{"compound": "Ba₂CrNbO₆", "space_group": "No. 225", "system": "uniaxial [111] strain of +0.8%", "method": "DFT (PBEsol)", "remark": "not the ground state", "electron effective mass [m₀]": 0.57}
{"compound": "oP10-FeB₄", "system": "+1.5% biaxial strain parallel to (001)", "method": "r2SCAN+rVV10", "electronic density of states near the Fermi level (within about 0.2 eV) [states/eV per atom]": 0.370}
{"compound": "Pd3Au2Sn3", "space_group": "R-3m", "method": "SOGGA11", "formation energy [eV/atom]": -0.28}
{"compound": "ordered W₀.₅Mo₀.₅S₀.₂₅Se₁.₇₅", "space_group": "No. 156", "system": "+1.5% biaxial strain parallel to (0001)", "method": "GFN1-xTB (tight binding)", "remark": "doubtful: it relaxed to a cell whose proportions differ from the given one's by over 8%", "hole conductivity effective mass (directional harmonic mean) [m₀]": 0.804, "E_strain [meV atom⁻¹]": 4.685, "average in-plane normal stress (+ tensile, − compressive) [GPa]": 2.572}
{"compound": "TiAsSe₄", "space_group": "No. 10", "method": "DFT-LDA", "electronic density of states near the Fermi level (within about 0.2 eV) [states/eV per atom]": 0.465}
{"compound": "ordered CaSn₀.₅Ge₀.₅O₃", "space_group": "No. 87", "system": "same cell size and shape as Ca₂TiGeO₆", "method": "HSE06 hybrid DFT", "onset energy of strong light absorption (abs. coeff. 10/μm) [eV]": 6.158, "power reflection coefficient at 589 nm [%]": 8.900, "index of refraction n for 589 nm light": 1.850, "optical constant k at λ = 589 nm": 0.000, "index of refraction n for 193 nm light": 2.109, "optical constant k at λ = 193 nm": 0.176}
{"compound": "ordered Cd₀.₅Zn₀.₅O", "space_group": "No. 141", "system": "under an applied pressure of 5 GPa", "method": "PET-MAD-S 1.6 (machine-learned potential)", "volume [Å³/atom]": 11.1}
{"compound": "Fe₃Mn₂", "space_group": "No. 139", "method": "DFT (PBEsol)", "formation energy [eV/atom]": 0.05}
{"compound": "PbBiAsS5", "space_group": "P-1", "method": "HSE06 hybrid DFT", "formation energy [eV/atom]": -0.27}
{"compound": "Ti₂MoPd", "space_group": "No. 123", "method": "HSE06 hybrid DFT", "formation energy [eV/atom]": -0.48}
{"compound": "MnGaGe", "space_group": "No. 129", "method": "rSCAN", "net magnetic moment μ [Bohr magnetons per atom]": 0.82, "measured": "saturation moment per atom 0.5533 μB (4.2 K, saturation magnetization)"}
{"compound": "InBP₂", "space_group": "No. 156", "method": "LDA+SOC", "electronic density of states near the Fermi level (within about 0.2 eV) [states/eV per atom]": 0.144}
{"compound": "Cd₃In", "space_group": "No. 221", "system": "+2.4% biaxial strain parallel to (001)", "method": "r2SCAN meta-GGA", "remark": "doubtful", "E_strain [meV atom⁻¹]": 5.177}
{"compound": "Rh2CoNiAl4", "space_group": "P4mm", "method": "r2SCAN meta-GGA", "calculated electronic band gap [eV]": 0.00}
{"compound": "ordered AuGaSe₁.₇₅Te₀.₂₅", "space_group": "No. 156", "method": "r2SCAN+D3(BJ)", "density [g/cm³]": 7.063, "mean NN distance [Å]": 2.490, "cell length a [Å]": 4.084, "lattice parameter c [Å]": 28.43, "average of the 4 shortest interatomic distances from the Au site [Å]": 2.454}
{"compound": "K₂CuAuI₆", "space_group": "No. 139", "method": "PET-MAD-S 1.6 (machine-learned potential)", "remark": "without LO-TO splitting", "maximum zone-center phonon frequency (no LO-TO splitting) [cm^-1]": 267}
{"compound": "B₅AlSb₃As₃", "space_group": "No. 156", "method": "MACE-MPA-0 (machine-learned potential)", "remark": "doubtful: the cell is unstable against strain in DFT", "Voigt–Reuss–Hill shear modulus [GPa]": 37.75, "modulus of elasticity (Hill average) [GPa]": 101.8, "single-crystal elastic constant C11 [GPa]": 166.1, "single-crystal elastic constant C12 [GPa]": 70.90, "single-crystal elastic constant C13 [GPa]": 88.44, "single-crystal elastic constant C33 [GPa]": 179.2}
{"compound": "In₄BSb₂As₃", "space_group": "No. 160", "method": "DFT (PBEsol)", "formation energy [eV/atom]": 0.18}
{"compound": "ZrOs2Sn", "space_group": "Fm-3m", "method": "DFT (PBEsol)", "bulk modulus B_0 [GPa]": 237}
{"compound": "ordered Sn₂.₅Si₀.₅N₄", "space_group": "No. 166", "system": "same cell size and shape as Sn₅GeN₈", "method": "AM05", "remark": "doubtful: the gap is so narrow that the bands may be inverted", "hole conductivity effective mass (directional harmonic mean) [m₀]": 0.792}
{"compound": "CaFeAs₂O₆", "space_group": "No. 146", "method": "CAM-B3LYP", "calculated electronic band gap [eV]": 4.21}
{"compound": "K₂CdH₄", "space_group": "No. 139", "system": "same cell size and shape as K₂MgH₄", "method": "HSE06@PBE", "calculated electronic band gap [eV]": 1.89}
{"compound": "CsAgO", "space_group": "No. 139", "method": "HSE06 hybrid DFT", "calculated electronic band gap [eV]": 2.72}
{"compound": "ReSTe", "space_group": "F-43m", "system": "+3% uniaxial strain along [110], other dimensions held", "method": "SCAN0", "calculated direct gap E_g,dir [eV]": 1.626}